Computed values

crystal  symmetry  system  theory  remark  result  experiment
silica  Cm  -  PBE  -  minimum Si–neighbor distance d_min 1.614 angstrom  -
Si5Ge3  P-43m  -3% biaxial strain in the (110) plane, other dimensions held  PBEsol  doubtful: the gap is so narrow that the bands may be crossed or inverted  calculated smallest direct gap 0.021 eV  -
InAlO3  R32  +1% biaxial strain in (0001), no Poisson relaxation  PBEsol  -  strain energy Es 3.398 meV/atom; average of the two in-plane principal stresses (tension taken as positive) 5.170 GPa  -
hexagonal tungsten trioxide  P6/mmm  [11-20]–[1-100] shear strain: +4.5%  PBE  -  avg. NN distance rNN 1.914 angstrom; shortest O–neighbor distance in the first coordination shell 1.892 angstrom; maximum distance from O to its first-shell neighbors 1.952 angstrom  -
PtPd2NiSi4  Pm  at 4.5 gigapascals  PBE  -  calculated electronic band gap 0.00 eV  -
CdSnSi2O7  C2  +1.5% biaxial strain in the (001) plane  MACE-MPA-0 (machine-learned potential)  -  strain energy Es 3.397 meV/atom; average of the two in-plane principal stresses (tension taken as positive) 2.925 GPa  -
aluminum  -  -  PBEsol+D3  -  C44 43.73 GPa; ν (Hill average) 0.306; longitudinal sound velocity vl (polycrystalline) 7.034 km/s; speed of sound (shear waves, polycrystal) 3.719 km/s; Debye temperature derived from elastic moduli 492.0 K  C44 28.3 GPa (fcc, single crystal), Poisson's ratio 0.34 (bulk), longitudinal speed of sound 6260 m/s, or 6.26 km/s (from measured elastic properties), transverse speed of sound 3111 m/s (isotropic, derived from tabulated elastic moduli), Debye temperature 394 K (moderate-temperature value)
cubic boron nitride  -  -  PET-OMat-S (machine-learned potential)  doubtful: it includes the strain energy of another functional's geometry  relative energy vs. the wurtzite polymorph -26.69 meV/atom  -
LaCuOSe  P4/nmm  -2% uniaxial strain along [100]  PBEsol  -  softest optical mode frequency at q = 0 (negative if unstable) 61.17 cm-1; one-third of the trace of the high-frequency dielectric tensor 8.274; static refractive index n(0) averaged over directions 2.877  -
Mg2CeLa  Fm-3m  -  r2SCAN+rVV10  -  density of states within about 0.2 eV of the Fermi energy 1.753 states/eV per atom; mean Fermi velocity ⟨vF⟩ 1.509 10⁵ m/s; spin polarization ratio near the Fermi energy 46.54 %; maximum atom-resolved spin moment 0.952 μB  -
Cd2HgSeTe2  P3m1  -0.75% equibiaxial strain in (0001)  PBEsol  -  V/N 32.1 Å³ per atom  -
Hf6TiC7  R-3m  -  PBEsol  -  V/N 12.0 Å³ per atom  -
HfZrTiN3  Imm2  -  PET-OMAD-S (machine-learned potential)  -  V/N 10.9 Å³ per atom  -
MgZnO2  P3m1  -  MACE-MPA-0+D3(BJ) (machine-learned potential)  -  heat of formation -2.21 eV/atom  -
Ni3Ag2CuSn2  Pm  +0.5% equibiaxial strain in (010)  PBEsol  -  cell length a 5.355 angstrom; unit cell dimension b 4.270 angstrom; c 5.427 angstrom; D_calc 9.887 g cm⁻³; avg. NN distance rNN 2.574 angstrom; shortest Cu–neighbor distance in the first coordination shell 2.580 angstrom  -
stannite-type CZTS  -  +0.8% equibiaxial strain in (001)  PBE  -  cell length a 5.511 angstrom; c 10.87 angstrom; D_calc 4.423 g cm⁻³; avg. NN distance rNN 2.351 angstrom; shortest Zn–neighbor distance in the first coordination shell 2.381 angstrom; maximum distance from Zn to its first-shell neighbors 2.381 angstrom  unstrained Cu2ZnSnS4 (I-42m): a = 5.434, c = 10.856 Å (single crystal, single-crystal diffraction); unstrained Cu2ZnSnS4 (kesterite, I-42m): density 4.54 g/cm³ (powder, measured density, not X-ray, direct density measurement)